First-principles data

Formula & Space group & Theory & Remark & Formation energy per atom [eV atom⁻¹] & lab value \\
\hline
HfGeSiN$_4$ & P2$_1$/m & PBE & doubtful & -0.81 & - \\
A15 Ta$_3$Sb & - & LAK & - & -0.13 & - \\
Nb$_2$CN & Imm2 & PBEsol & - & -0.97 & - \\
epsilon-Ti$_2$N & P4$_2$/mnm & PBE & doubtful: it includes the strain energy of another functional's geometry & -1.37 & formation enthalpy = -397.4 kJ/mol (handbook value quoted as experimental) \\
CuPt-ordered In$_{0.5}$Ga$_{0.5}$Sb & - & LDA & doubtful: it includes the strain energy of another functional's geometry & -0.10 & - \\
K3SO2 & P3 & PBE+D2 & doubtful: it includes the strain energy of another functional's geometry & -1.17 & - \\
wolframite-type ScTaO$_4$ & - & r²SCAN+rVV10 & doubtful: it includes the strain energy of another functional's geometry & -3.56 & - \\
Y$_2$TaSbO$_8$ & P2 & LDA & doubtful: it includes the strain energy of another functional's geometry & -3.17 & - \\
ordered GeS$_{0.5}$Se$_{0.5}$ & P2$_1$/m & rVV10 & - & -0.34 & - \\
FeCo$_2$NiB$_2$ & Fmm2 & BLYP & doubtful: it includes the strain energy of another functional's geometry & -0.10 & - \\
Ag$_3$SbSe$_3$ & R3c & LAK & doubtful: it includes the strain energy of another functional's geometry & -0.23 & - \\
ordered W$_{0.5}$Mo$_{0.5}$SO & Cmmm & revPBE & doubtful: it includes the strain energy of another functional's geometry & -0.89 & - \\